Computed values

tetragonal InRh₂SrSi (P4/nmm)
functional: DFT-r2SCAN
remark: metallic, and in good metals electrons carry most of the heat
bulk modulus divided by modulus of rigidity: 2.56
vl: 4.84 km/s
transverse speed of sound: 2.45 km/s
average elastic wave velocity vm: 2.75 km/s
θD: 305 K
minimal lattice thermal conductivity (k_min): 0.75 W m⁻¹ K⁻¹

tetragonal RuCo₂Zr₃ (P4/mmm)
functional: DFT-r2SCAN
remark: metallic, and in good metals electrons carry most of the heat
bulk modulus divided by modulus of rigidity: 2.06
vl: 5.55 km/s
transverse speed of sound: 3.01 km/s
average elastic wave velocity vm: 3.36 km/s
θD: 390 K
minimal lattice thermal conductivity (k_min): 0.98 W m⁻¹ K⁻¹

tetragonal NbZrO₄ (I4₁md)
functional: DFT-r2SCAN
bulk modulus divided by modulus of rigidity: 2.63
vl: 7.79 km/s
transverse speed of sound: 3.91 km/s
average elastic wave velocity vm: 4.39 km/s
θD: 565 K
minimal lattice thermal conductivity (k_min): 1.6 W m⁻¹ K⁻¹

TiZn6Al (Cmmm)
functional: DFT-r2SCAN
remark: metallic, and in good metals electrons carry most of the heat
bulk modulus divided by modulus of rigidity: 2.03
vl: 4.90 km/s
transverse speed of sound: 2.67 km/s
average elastic wave velocity vm: 2.98 km/s
θD: 362 K
minimal lattice thermal conductivity (k_min): 0.95 W m⁻¹ K⁻¹

orthorhombic Cu₂Bi₅Rb₃S₁₀ (Pnnm)
functional: r2SCAN+rVV10
bulk modulus divided by modulus of rigidity: 1.79
vl: 3.46 km/s
transverse speed of sound: 1.96 km/s
average elastic wave velocity vm: 2.18 km/s
θD: 218 K
minimal lattice thermal conductivity (k_min): 0.47 W m⁻¹ K⁻¹

rhombohedral Co₃CaSi₇ (R3̄c)
functional: DFT-r2SCAN
remark: metallic, and in good metals electrons carry most of the heat
bulk modulus divided by modulus of rigidity: 1.52
vl: 7.80 km/s
transverse speed of sound: 4.62 km/s
average elastic wave velocity vm: 5.12 km/s
θD: 644 K
minimal lattice thermal conductivity (k_min): 1.7 W m⁻¹ K⁻¹

tetragonal Rh₂NbCa (P4/mmm)
functional: DFT-r2SCAN
remark: metallic, and in good metals electrons carry most of the heat
bulk modulus divided by modulus of rigidity: 2.60
vl: 4.76 km/s
transverse speed of sound: 2.40 km/s
average elastic wave velocity vm: 2.69 km/s
θD: 304 K
minimal lattice thermal conductivity (k_min): 0.76 W m⁻¹ K⁻¹

monoclinic Zn₃Ag₂La₂ (C2/m)
functional: DFT-r2SCAN
remark: metallic, and in good metals electrons carry most of the heat
bulk modulus divided by modulus of rigidity: 3.13
vl: 3.43 km/s
transverse speed of sound: 1.62 km/s
average elastic wave velocity vm: 1.83 km/s
θD: 194 K
minimal lattice thermal conductivity (k_min): 0.47 W m⁻¹ K⁻¹

cubic Zn₇Nb (Fm3̄m)
functional: DFT-r2SCAN
remark: metallic, and in good metals electrons carry most of the heat
bulk modulus divided by modulus of rigidity: 3.05
vl: 4.48 km/s
transverse speed of sound: 2.14 km/s
average elastic wave velocity vm: 2.41 km/s
θD: 292 K
minimal lattice thermal conductivity (k_min): 0.81 W m⁻¹ K⁻¹

Cu5Sn (C2/m)
functional: DFT-r2SCAN
remark: metallic, and in good metals electrons carry most of the heat
bulk modulus divided by modulus of rigidity: 3.68
vl: 4.50 km/s
transverse speed of sound: 2.01 km/s
average elastic wave velocity vm: 2.27 km/s
θD: 286 K
minimal lattice thermal conductivity (k_min): 0.85 W m⁻¹ K⁻¹

monoclinic WO₅Se (Cc)
functional: DFT-r2SCAN
bulk modulus divided by modulus of rigidity: 1.53
vl: 4.00 km/s
transverse speed of sound: 2.37 km/s
average elastic wave velocity vm: 2.62 km/s
θD: 324 K
minimal lattice thermal conductivity (k_min): 0.84 W m⁻¹ K⁻¹

tetragonal Zn₅RhNi₄ (P4/mmm)
functional: DFT-r2SCAN
remark: metallic, and in good metals electrons carry most of the heat
bulk modulus divided by modulus of rigidity: 3.47
vl: 5.12 km/s
transverse speed of sound: 2.33 km/s
average elastic wave velocity vm: 2.63 km/s
θD: 343 K
minimal lattice thermal conductivity (k_min): 1.0 W m⁻¹ K⁻¹

y-Y₂Si₂O₇
functional: DFT-r2SCAN
bulk modulus divided by modulus of rigidity: 1.83
vl: 7.01 km/s
transverse speed of sound: 3.94 km/s
average elastic wave velocity vm: 4.39 km/s
θD: 557 K
minimal lattice thermal conductivity (k_min): 1.5 W m⁻¹ K⁻¹

cubic AlV₆P (Pm3̄)
functional: DFT-r2SCAN
remark: metallic, and in good metals electrons carry most of the heat
bulk modulus divided by modulus of rigidity: 2.22
vl: 7.27 km/s
transverse speed of sound: 3.86 km/s
average elastic wave velocity vm: 4.31 km/s
θD: 547 K
minimal lattice thermal conductivity (k_min): 1.5 W m⁻¹ K⁻¹

orthorhombic CaSr₂Se₃ (Immm)
functional: r2SCAN+rVV10
bulk modulus divided by modulus of rigidity: 1.50
vl: 4.61 km/s
transverse speed of sound: 2.74 km/s
average elastic wave velocity vm: 3.03 km/s
θD: 294 K
minimal lattice thermal conductivity (k_min): 0.60 W m⁻¹ K⁻¹

Zr6SnBi (Amm2)
functional: DFT-r2SCAN
remark: metallic, and in good metals electrons carry most of the heat
bulk modulus divided by modulus of rigidity: 2.38
vl: 4.50 km/s
transverse speed of sound: 2.33 km/s
average elastic wave velocity vm: 2.61 km/s
θD: 275 K
minimal lattice thermal conductivity (k_min): 0.64 W m⁻¹ K⁻¹

Mg14CrVO16 (Pmmm)
functional: r2SCAN+U
bulk modulus divided by modulus of rigidity: 1.44
vl: 9.17 km/s
transverse speed of sound: 5.51 km/s
average elastic wave velocity vm: 6.09 km/s
θD: 858 K
minimal lattice thermal conductivity (k_min): 2.5 W m⁻¹ K⁻¹

trigonal Sn₈InBa₃ (P3m1)
functional: DFT-r2SCAN
remark: metallic, and in good metals electrons carry most of the heat
bulk modulus divided by modulus of rigidity: 1.39
vl: 2.67 km/s
transverse speed of sound: 1.62 km/s
average elastic wave velocity vm: 1.79 km/s
θD: 168 K
minimal lattice thermal conductivity (k_min): 0.33 W m⁻¹ K⁻¹

trigonal SnAs₄Te₇ (P3̄m1)
functional: r2SCAN+rVV10
bulk modulus divided by modulus of rigidity: 1.47
vl: 3.31 km/s
transverse speed of sound: 1.97 km/s
average elastic wave velocity vm: 2.19 km/s
θD: 213 K
minimal lattice thermal conductivity (k_min): 0.43 W m⁻¹ K⁻¹

rhombohedral Cu₂PdNiSc₄ (R3̄m)
functional: DFT-r2SCAN
remark: metallic, and in good metals electrons carry most of the heat
bulk modulus divided by modulus of rigidity: 2.68
vl: 5.26 km/s
transverse speed of sound: 2.63 km/s
average elastic wave velocity vm: 2.95 km/s
θD: 342 K
minimal lattice thermal conductivity (k_min): 0.89 W m⁻¹ K⁻¹

trigonal Al₂PtPd₃La₂ (P3m1)
functional: DFT-r2SCAN
remark: metallic, and in good metals electrons carry most of the heat
bulk modulus divided by modulus of rigidity: 2.83
vl: 4.06 km/s
transverse speed of sound: 1.99 km/s
average elastic wave velocity vm: 2.24 km/s
θD: 242 K
minimal lattice thermal conductivity (k_min): 0.59 W m⁻¹ K⁻¹

strontiofluorite (SrF₂)
functional: DFT-r2SCAN
bulk modulus divided by modulus of rigidity: 2.09
vl: 5.32 km/s
transverse speed of sound: 2.88 km/s
average elastic wave velocity vm: 3.21 km/s
θD: 378 K
minimal lattice thermal conductivity (k_min): 0.96 W m⁻¹ K⁻¹
observed: longitudinal speed of sound = 5.228 km/s (260 K, Hill average of single-crystal elastic constants), transverse speed of sound = 2.84 km/s (fluorite, polycrystal), Debye temperature = 380 K (from elastic constants, ultrasonic elastic constants at low temperature)

Sr3Ca3TiS8 (R-3m)
functional: r2SCAN+rVV10
bulk modulus divided by modulus of rigidity: 1.55
vl: 5.82 km/s
transverse speed of sound: 3.43 km/s
average elastic wave velocity vm: 3.80 km/s
θD: 385 K
minimal lattice thermal conductivity (k_min): 0.82 W m⁻¹ K⁻¹

hexagonal Al₃Zn₂NiHf₃ (P6̄2m)
functional: DFT-r2SCAN
remark: metallic, and in good metals electrons carry most of the heat
bulk modulus divided by modulus of rigidity: 1.47
vl: 5.36 km/s
transverse speed of sound: 3.20 km/s
average elastic wave velocity vm: 3.54 km/s
θD: 416 K
minimal lattice thermal conductivity (k_min): 1.0 W m⁻¹ K⁻¹

tetragonal GaAg₂Ca₃ (P4/mmm)
functional: DFT-r2SCAN
remark: metallic, and in good metals electrons carry most of the heat
bulk modulus divided by modulus of rigidity: 1.97
vl: 3.90 km/s
transverse speed of sound: 2.15 km/s
average elastic wave velocity vm: 2.39 km/s
θD: 244 K
minimal lattice thermal conductivity (k_min): 0.54 W m⁻¹ K⁻¹

Fe2TeS3 (Pm)
functional: DFT-r2SCAN
remark: metallic, and in good metals electrons carry most of the heat
bulk modulus divided by modulus of rigidity: 1.66
vl: 4.66 km/s
transverse speed of sound: 2.69 km/s
average elastic wave velocity vm: 2.99 km/s
θD: 333 K
minimal lattice thermal conductivity (k_min): 0.78 W m⁻¹ K⁻¹

orthorhombic Al₂CO (Pna2₁)
functional: DFT-r2SCAN
bulk modulus divided by modulus of rigidity: 1.79
vl: 9.70 km/s
transverse speed of sound: 5.49 km/s
average elastic wave velocity vm: 6.11 km/s
θD: 814 K
minimal lattice thermal conductivity (k_min): 2.3 W m⁻¹ K⁻¹

hexagonal InIrGd (P6̄2m)
functional: DFT-r2SCAN
remark: metallic, and in good metals electrons carry most of the heat
bulk modulus divided by modulus of rigidity: 3.15
vl: 3.73 km/s
transverse speed of sound: 1.76 km/s
average elastic wave velocity vm: 1.98 km/s
θD: 212 K
minimal lattice thermal conductivity (k_min): 0.52 W m⁻¹ K⁻¹

triclinic P₄O₇S (P1̄)
functional: r2SCAN+rVV10
bulk modulus divided by modulus of rigidity: 1.65
vl: 3.01 km/s
transverse speed of sound: 1.74 km/s
average elastic wave velocity vm: 1.93 km/s
θD: 233 K
minimal lattice thermal conductivity (k_min): 0.59 W m⁻¹ K⁻¹

orthorhombic AlSc₃Ge₂ (Immm)
functional: DFT-r2SCAN
remark: metallic, and in good metals electrons carry most of the heat
bulk modulus divided by modulus of rigidity: 1.43
vl: 6.38 km/s
transverse speed of sound: 3.84 km/s
average elastic wave velocity vm: 4.25 km/s
θD: 472 K
minimal lattice thermal conductivity (k_min): 1.1 W m⁻¹ K⁻¹

orthorhombic AlGa₂Ir₂CoTi₃ (Amm2)
functional: DFT-r2SCAN
remark: metallic, and in good metals electrons carry most of the heat
bulk modulus divided by modulus of rigidity: 2.09
vl: 5.66 km/s
transverse speed of sound: 3.06 km/s
average elastic wave velocity vm: 3.42 km/s
θD: 417 K
minimal lattice thermal conductivity (k_min): 1.1 W m⁻¹ K⁻¹

Sr3Rh (Cmcm)
functional: r2SCAN+rVV10
remark: metallic, and in good metals electrons carry most of the heat
bulk modulus divided by modulus of rigidity: 1.80
vl: 2.97 km/s
transverse speed of sound: 1.68 km/s
average elastic wave velocity vm: 1.87 km/s
θD: 167 K
minimal lattice thermal conductivity (k_min): 0.32 W m⁻¹ K⁻¹